Computed values

Pca2_1 HfO₂:(Al,Y) with 6.25% Al and 6.25% Y on the cation sublattice and 3.12% charge-compensating V_O on the O sublattice (zero stress, single Hf₂₈Al₂Y₂O₆₂ SQS, lowest-energy unconstrained switching path found, 32 f.u. reversed) was studied in HSE06 on r²SCAN+rVV10 geometries (remark: not checked against measurements; the polar phase is strongly distorted), where its ferroelectric switching barrier equals 26.1 meV per formula unit.

Within harmonic transition-state theory on RPBE//rev-vdW-DF2, the surface reaction cyclo[CH(CH₂CH₃)CH₂CH₂CH₂CH₂CH₂](ads) → cyclo[C(CH₂CH₃)CH₂CH₂CH₂CH₂CH₂](ads) + H(ads) on Ru(101̄1) (remark: the reactant is unbound in this method, so this means little) is found to have a log10 of the rate constant of the forward reaction in s⁻¹ at 200 °C of -0.5, a log10 of the rate constant of the forward reaction in s⁻¹ at 300 °C of 1.8 and a log10 of the rate constant of the forward reaction in s⁻¹ at 400 °C of 3.4.

Bi on Zr's site at the I2 stacking fault on (0001) in Zr [No. 194] was studied in PBEsol on r²SCAN geometries (remark: not checked against measurements), where its segregation energy at the site closest to the fault plane (negative = bound) equals -0.327 eV.

Within RPBE, Pt2Mo-type Ni₂V is found to have an a of 2.561 angstrom, a cell length b of 3.5846 angstrom and a lattice parameter c of 7.684 angstrom. When Ni2V (Immm) is measured, a = 2.559, b = 3.549, c = 7.641 Å (diffraction, on the paper's own axes).